First-principles data

compound & space group & system & functional & remark & result & lab value \\
\hline
Mg$_{6}$HgTe$_{7}$ & I$\bar{4}$m2, #119 & - & MACE-MPA-0 (machine-learned potential) & without LO-TO splitting & top zone-centre optical mode 251 cm⁻¹ & - \\
Ga$_{2}$LiSc$_{2}$ & P4/mbm, #127 & - & optB88-vdW & doubtful: it includes the strain energy of another functional's geometry & formation energy -0.47 eV atom⁻¹ & - \\
TiNbZrS3Se3 & R3 & - & rev-vdW-DF2 & - & calculated band gap 0.00 eV & - \\
In$_{4}$ZnP$_{4}$Se & R3m, #160 & on the lattice of ZnIn4P4S & DFT (r2SCAN) & - & average nearest-neighbor distance 2.478 Å; avg. NN distance at the Se site (4 neighbors) 2.547 Å & - \\
Sr$_{6}$AsP$_{2}$At$_{3}$ & C2/c, #15 & - & PET-MAD-S 1.6 (machine-learned potential) & - & transverse acoustic velocity v$_{T}$ in polycrystalline form 1.735 km s⁻¹; Debye temperature (elastic) 172.1 K & - \\
Sn$_{2}$AgAuNi$_{8}$ & P3m1, #156 & - & DFT (r2SCAN) & - & density of states N(E) averaged over approximately E$_{F}$ ± 0.4 eV 0.962 states/eV per atom & - \\
ordered In$_{2}$Se$_{0.5}$S$_{0.5}$ & Amm2, #38 & +1% biaxial strain in the (001) plane & MACE-MPA-0 (machine-learned potential) & - & strain-induced change in total energy 0.606 meV/atom; mean biaxial stress (tension positive) 0.350 GPa & - \\
Sc2TaC2 & C2/c & -2% biaxial strain in the (001) plane & HISS+SOC & - & calculated band gap 0.00 eV & - \\
Ca2PtPdPb4 & Amm2 & - & DFT (r2SCAN) & - & density of states N(E) averaged over approximately E$_{F}$ ± 0.2 eV 0.373 states/eV per atom & - \\
GaInCu$_{2}$Te$_{4}$ & Pmm2, #25 & - & hybrid DFT (HSE06) & doubtful: it includes the strain energy of another functional's geometry & total-energy difference E − E(ordered I$\bar{4}$2m) 3.522 meV/atom & - \\
GaPd$_{2}$Sc & Cmcm, #63 & - & DFT-PBEsol & without LO-TO splitting & top zone-centre optical mode 261 cm⁻¹ & - \\
CuNpCsS$_{3}$ & Cmcm, #63 & +2% uniaxial strain along [010] & DFT-PBEsol & - & lattice parameter a 3.909 Å; b-axis length 15.41 Å; unit-cell edge length c 10.05 Å; density 5.811 g/cm^3; average nearest-neighbor distance 2.552 Å; shortest bond length from S to its first coordination sphere 2.274 Å & CuNpCsS3 (Cmcm): a = 3.964, b = 15.162, c = 10.203 Å (100 K, diffraction, on the paper's own axes) \\
PdCaO$_{3}$ & P6$_{3}$mc, #186 & - & hybrid DFT (HSE06) & doubtful & calculated band gap 3.40 eV & - \\
Sc4GaN5 & I-4m2 & on the lattice of In4GaN5 & DFT-PBEsol & - & c$_{33}$ 165.2 GPa; c$_{44}$ 66.56 GPa; VRH Poisson's ratio 0.308; longitudinal sound velocity v$_{l}$ (polycrystalline) 7.086 km s⁻¹; transverse acoustic velocity v$_{T}$ in polycrystalline form 3.732 km s⁻¹; Debye temperature (elastic) 508.2 K & - \\
Hg$_{2}$PbSeTe$_{2}$ & I4/mmm, #139 & - & DFT (r2SCAN) & - & density 9.055 g/cm^3; average nearest-neighbor distance 3.008 Å; lattice parameter a 4.269 Å; unit-cell edge length c 18.97 Å; avg. NN distance at the Hg site (6 neighbors) 3.064 Å & - \\
AlPt$_{8}$ & I4/mmm, #139 & - & SevenNet-0 (machine-learned potential) & - & formation energy -0.29 eV atom⁻¹ & - \\
NbZr$_{2}$CrN$_{4}$ & I$\bar{4}$m2, #119 & spins ferromagnetic & DFT-PBEsol & - & cell volume per atom 10.8 Å³ per atom & - \\
SiO2 & P21/c & -0.75% biaxial strain in the (100) plane & TASK & - & calculated band gap 8.58 eV & unstrained SiO2 (quartz, P3121): band gap 9.0 eV (approximate) \\
Ni$_{4}$PtSr & P$\bar{6}$m2, #187 & - & DFT-PBEsol & - & cell volume per atom 14.9 Å³ per atom & - \\
C7H8N4S & P21 & at 1 GPa & HSE06+D3 & - & lattice parameter a 4.199 Å; b-axis length 5.330 Å; unit-cell edge length c 16.96 Å; density 1.578 g/cm^3; average nearest-neighbor distance 1.187 Å; shortest bond length from H to its first coordination sphere 1.024 Å & - \\
Ni & Fm$\bar{3}$m, #225 & - & DFT (r2SCAN) & - & density of states N(E) averaged over approximately E$_{F}$ ± 0.2 eV 1.296 states/eV per atom; average band velocity magnitude at E$_{F}$ 3.390 10⁵ m/s; near-E$_{F}$ spin polarization -78.27 %; G$_{Hill}$ 105.2 GPa; aggregate Young's modulus Y (VRH) 271.3 GPa; c$_{11}$ 303.4 GPa & shear modulus 76 GPa (electroformed), Young's modulus 207 GPa (fcc, average), C11 261.2 GPa (0 K) \\
Ni$_{2}$Fe$_{2}$Pt$_{3}$ & Imm2, #44 & at 15 GPa & DFT-PBEsol & - & density of states N(E) averaged over approximately E$_{F}$ ± 0.2 eV 1.219 states/eV per atom; near-E$_{F}$ spin polarization -15.29 %; maximum local spin moment 2.656 Bohr magnetons & - \\
AlCu$_{2}$Ca & P6$_{3}$/mmc, #194 & - & PBEsol+D3(BJ) & doubtful: it includes the strain energy of another functional's geometry & formation energy -0.17 eV atom⁻¹ & - \\
AlGa$_{4}$N$_{2}$As$_{3}$ & R3m, #160 & at 10 GPa & rMS-RPBEl & - & calculated band gap 0.00 eV & - \\
FeNi$_{3}$ & Pmmn, #59 & -2% biaxial strain in the (001) plane & GAM & - & density of states N(E) averaged over approximately E$_{F}$ ± 0.2 eV 0.814 states/eV per atom; near-E$_{F}$ spin polarization -65.06 %; maximum local spin moment 2.929 Bohr magnetons & unstrained FeNi3 (Cu3Au type, Pm-3m): ordered moment 2.99 μB (for Fe, ordered state) \\
GaMn$_{4}$C$_{2}$As & P$\bar{6}$m2, #187 & - & mTASK & - & density of states N(E) averaged over approximately E$_{F}$ ± 0.2 eV 0.337 states/eV per atom; near-E$_{F}$ spin polarization 8.36 %; maximum local spin moment 3.240 Bohr magnetons & - \\
ordered ZrSe$_{1.5}$Te$_{0.5}$ & C2/m, #12 & +1.5% uniaxial strain along [010], other dimensions held & HSE06+D3 & - & average nearest-neighbor distance 2.705 Å; shortest bond length from Te to its first coordination sphere 2.894 Å; d$_{max}$ from Te to its first coordination shell 2.912 Å & - \\
ordered RhIn$_{0.2}$Al$_{0.8}$ & P4/mmm, #123 & - & DFT-PBEsol & - & density of states N(E) averaged over approximately E$_{F}$ ± 0.2 eV 0.274 states/eV per atom; G$_{Hill}$ 98.51 GPa; aggregate Young's modulus Y (VRH) 253.9 GPa; c$_{11}$ 347.9 GPa; c$_{12}$ 112.0 GPa; c$_{13}$ 149.0 GPa & - \\
PbSe & I4/mmm, #139 & - & rev-vdW-DF2 & - & threshold energy for strong absorption (10 per micrometer) 1.299 eV; optical reflectance for 589 nm light 53.82 %; n(589 nm) 5.631; 589 nm extinction coefficient 2.192; n(193 nm) 1.237; 193 nm extinction coefficient 1.133 & PbSe (Fm-3m): refractive index 4.74 (at 10420 nm) \\
PdRb$_{2}$SSe & C2/m, #12 & C2/m order with 100% unlike pairs & PET-MAD-S 1.6 (machine-learned potential) & - & total-energy difference E − E(ordered Imm2) 0.673 meV/atom & - \\
VPrOSe$_{2}$ & C2/m, #12 & - & PET-OMat-S (machine-learned potential) & - & cell volume per atom 19.4 Å³ per atom & - \\
CuLaGe & P$\bar{6}$m2, #187 & +1.5% biaxial strain in the (0001) plane, other dimensions held & MACE-MPA-0 (machine-learned potential) & - & lowest ω$_{opt}$(Γ) (< 0 if imaginary) 86.88 cm⁻¹ & - \\